Simulation summary

Hf3C2F (P-3m1) (cell parameters taken from Hf3C2N) was studied in r2SCAN (remark: without LO-TO splitting), where its highest-frequency Γ mode without LO–TO splitting equals 680 cm^-1. Within PBEsol, GaInAsSb (P3m1) (remark: without LO-TO splitting) is found to have a highest-frequency Γ mode without LO–TO splitting of 250 cm^-1. AuBiO4 (I-4) was studied in optB88-vdW, where its electron band mass equals 0.54 m0. Nb2Se5 (C2/m) was studied in r2SCAN, where its d_avg (Se site to first-shell neighbours) equals 2.439 Å. LiBaSH (P4/nmm) was studied in MACE-MPA-0 (machine-learned potential), where its elastic stiffness constant C44 equals 1.91 GPa and its Poisson's ratio (Voigt–Reuss–Hill average) equals 0.343. Within PBEsol, chalcopyrite AgGaS2 (I-42d) is found to have a volume of 20.9 Å³/atom. Experiment gives it a volume of 21.15 Å³/atom (diffraction). Within r2SCAN, Mg2CdS3 (Cc) (on the lattice of Mg2ZnS3) (remark: without LO-TO splitting) is found to have a highest-frequency Γ mode without LO–TO splitting of 405 cm^-1. Within PBEsol, Na2MnSnCl6 (R3) (cell parameters taken from Na2MnSnBr6) (remark: without LO-TO splitting) is found to have a highest-frequency Γ mode without LO–TO splitting of 228 cm^-1. Within r2SCAN+rVV10, CdPb2I6 (C2/m) is found to have a volume of 40.6 Å³/atom. Within r2SCAN, Ba2ZnAu (P3m1) is found to have a volume of 41.2 Å³/atom. WNb2Mo3 (Amm2) was studied in r2SCAN+SOC, where its calculated bandgap equals 0.00 eV. Within PBEsol, AgAlSiS4 (I-4) is found to have a harmonic average of the effective mass of holes over crystal directions of 1.015 m0, a G_H of 23.56 GPa, an isotropic Young's modulus in the Voigt–Reuss–Hill (VRH) scheme of 59.65 GPa, an elastic stiffness constant C11 of 63.19 GPa and an elastic stiffness constant C12 of 25.90 GPa. Within HSE06, SnGe (C2/m) (remark: doubtful: it includes the strain energy of another functional's geometry) is found to have an E_form of 0.24 eV atom⁻¹. Ag2In (Cmcm) was studied in PBEsol, where its volume equals 18.3 Å³/atom. Within AM05, LaCuZnGa2 (I-4m2) is found to have a lowest zone-center optical phonon frequency (negative if imaginary) of 46.06 cm^-1. Within PBEsol, Li2ZnGeTe4 (I-42m) is found to have an elastic stiffness constant C33 of 39.62 GPa, an elastic stiffness constant C44 of 8.54 GPa, a Poisson's ratio (Voigt–Reuss–Hill average) of 0.344, a longitudinal sound velocity v_l (polycrystalline) of 3.077 km/s, a shear sound speed (polycrystalline) of 1.500 km/s and a Θ_D (elastic) of 164.0 K. Within r2SCAN, BaCaSn (P-1) is found to have a cell length a of 4.103 Å, a c of 7.794 Å, a mass per unit volume of 4.084 g cm⁻³, a mean NN distance of 3.320 Å and an average distance from Sn to its 11 nearest neighbors of 3.542 Å. Ba3MgN2O (P4/mmm) was studied in PBEsol+SOC, where its calculated bandgap equals 0.00 eV. FeGa2Te4 (P-42m) (uniaxial [001] strain of -2.4%) was studied in HSE06 (remark: not the ground state), where its volume equals 30.8 Å³/atom. Within PBEsol+DMFT, MnPt8 (I4/mmm) (shear strain of +4.5% between the [100] and [001] directions) is found to have a calculated bandgap of 0.00 eV. Within r2SCAN+rVV10, CoB (P63/mmc) is found to have an average DOS within approximately ±0.2 eV of the Fermi level of 0.180 states/eV per atom and an average Fermi velocity of 5.545 10⁵ m/s. Cd2Mg5O7 (R3m) was studied in MACE-MPA-0 (machine-learned potential), where its volume equals 13.5 Å³/atom. Within r2SCAN, Ir2PtNi (Pmmm) is found to have a volume of 13.7 Å³/atom. LiLa2CuO2Se2 (P-4m2) (on the lattice of LiLa2CuO2S2) was studied in PBEsol (remark: without LO-TO splitting), where its highest-frequency Γ mode without LO–TO splitting equals 478 cm^-1.